We ran r2SCAN+U on sodium manganese trifluoride [Fdd2] and found that its highest magnetic moment on any atom is 4.27 μB, its spontaneous magnetization is 0.81 T and its energy advantage of parallel spin alignment over the best alternative arrangement is 1 meV per magnetic atom. When 6H-strontium manganite (transition: Néel) is calculated with r2SCAN+U fit to orders, the Néel temperature in the mean-field approximation from a fit to the energies of magnetic configurations is 231 K, the Curie-Weiss temperature from energy mapping is -310 K, the spin-wave bandwidth (total-energy mapping method) is 54 meV and the magnon speed from a fit to the energies of magnetic configurations is 7.9 km s⁻¹. We ran DFT (r2SCAN) on lithium manganese iron oxide (Li3MnFe4O8) [P1] and found that its formation energy is -1.82 eV/atom. We ran DFT-PBE on HfMo4Ge3 [Ima2] and found that its formation energy is -0.23 eV/atom. When CsCl-type NdZn is calculated with DFT (r2SCAN), the ρ is 7.05 g/cm3, the energy relative to competing phases is -17 meV atom⁻¹ and the density of states at the Fermi energy is 1.04 per eV per atom. When molybdenum tetrachloride [Immm] is calculated with r2SCAN+rVV10, the formation energy is -1.16 eV/atom. As measured, MoCl4 (phase not stated) has a formation enthalpy of -114.8 kcal/mol (298 K). When TaV2AsO8 [Imm2] is calculated with DFT (r2SCAN), the ρ is 6.50 g/cm3, the energy relative to competing phases is 63 meV atom⁻¹ and the cohesive energy of the solid is 6.00 eV/atom. We ran r2SCAN+U on Cs2MnP2O7 [Cm] and found that its highest magnetic moment on any atom is 4.18 μB, its spontaneous magnetization is 0.00 T and its energy advantage of parallel spin alignment over the best alternative arrangement is -3 meV per magnetic atom. When defect pyrochlore TlTaO3 is calculated with a Pourbaix diagram (r2SCAN, with tabulated energies of ions and oxides), the highest atomic fraction in aqueous or gaseous species (excluding O and H atoms) at pH 1 over the potential range −0.7 to 0.7 V is 50 %, the PBR based on oxygen-containing solid products at the largest decomposition driving force (pH 1, −0.7 to 0.7 V) is 0.0 and the maximum aqueous decomposition free energy ΔG_pbx between −0.7 and 0.7 V at pH 1 is 0.22 eV/atom. When calcium iridium phosphide (CaIr2P2) [P3221] is calculated with DFT (r2SCAN), the formation energy is -1.03 eV/atom. When BaMg2FeTe4Br [I4/mcm] is calculated with DFT-PBE, the net spin moment is 0.00 μB/atom. When Cs2PdBrCl4 [P4/mmm] is calculated with HSEsol, the theoretical energy band gap is 0.00 eV. When ordered Cs0.5Rb0.5Br [R-3m] is calculated with r2SCAN+rVV10, the net spin moment is 0.00 μB/atom. When PdPtCuZn [I4/mmm] is calculated with r2SCAN+rVV10, the volume per atom is 13.4 Å³ per atom. When thallium lanthanum bromide (TlLaBr6) [R3] is calculated with DFT (r2SCAN), the formation energy is -1.39 eV/atom. We ran DFT-PBEsol on the Zr-Cu-Al compound Zr6CuAl [Fm-3m] and found that its net spin moment is 0.00 μB/atom. We ran DFT (r2SCAN) on the Ag-Cd compound AgCd [P213] (treated as non-magnetic) and found that its formation energy is -0.03 eV/atom. As measured, AgCd (Pm-3m) has a formation enthalpy of -18 kJ/mol, or -0.093 eV/atom. When FeS2O6F2 [C2] is calculated with r2SCAN+U, the highest magnetic moment on any atom is 3.51 μB, the spontaneous magnetization is 0.00 T and the energy advantage of parallel spin alignment over the best alternative arrangement is -2 meV per magnetic atom. We ran DFT (r2SCAN) on lithium calcium nitride (LiCaN) [F-43m] and found that its formation energy is -0.74 eV/atom. Experimentally, LiCaN (Pnma) has a formation enthalpy of -217 kJ/mol, or -0.749 eV/atom (powder, high-temperature oxide melt drop solution calorimetry). We ran DFT (r2SCAN) on strontium niobium vanadium oxide (SrNb2V2O11) [Cm] and found that its volume per atom is 14.8 Å³ per atom. When HoIrB2 [Pnma] is calculated with DFT-PBE (remark: 4f moments left out), the net spin moment is 0.00 μB/atom. We ran DFT (r2SCAN) on cadmium nitride [R-3c] and found that its formation energy is 0.43 eV/atom. In the lab, Cd3N2 (Ia-3) shows a formation enthalpy of 39.8 kcal/mol (298 K). When Pd2SeCl2 [Imm2] is calculated with r2SCAN+rVV10, the ρ is 5.64 g/cm3, the energy relative to competing phases is 110 meV atom⁻¹, the cohesive energy of the solid is 3.31 eV/atom and the density of states at the Fermi energy is 0.47 per eV per atom. We ran r2SCAN+U on double perovskite Sr2CrSbO6 [I4/m] and found that its formation energy is -2.62 eV/atom. We ran r2SCAN+U on FeTiF8 [C2/m] and found that its formation energy is -2.80 eV/atom. When strontium ruthenium arsenide (SrRu2As2) [I4/mmm] is calculated with HSEsol, the formation energy is -0.84 eV/atom. When Bi2NiMnO6 [P21/c] is calculated with DFT (r2SCAN), the formation energy is -1.49 eV/atom. We ran r2SCAN+U, averaged at 300 K on zinc blende manganese monoxide and found that its average hole effective mass is 4.09 m0. When Na2VS2F [P-3m1] is calculated with DFT (r2SCAN), the ρ is 3.08 g/cm3, the energy relative to competing phases is 19 meV atom⁻¹ and the cohesive energy of the solid is 4.12 eV/atom. We ran DFT-PBEsol on Cu2Sb-type MnAlGe [P4/nmm] and found that its ρ is 5.95 g/cm3 and its density of states at the Fermi energy is 0.60 per eV per atom. In experiments on it, the density is 5.65 g/cm³ (tetragonal). We ran DFT (r2SCAN) on As8P8Te4 [P-1] and found that its volume per atom is 29.8 Å³ per atom. When zirconium tungsten silicide (ZrWSi) [P4/nmm] is calculated with DFT-PBE, the ρ is 9.68 g/cm3, the energy relative to competing phases is 91 meV atom⁻¹, the cohesive energy of the solid is 6.94 eV/atom and the density of states at the Fermi energy is 0.64 per eV per atom.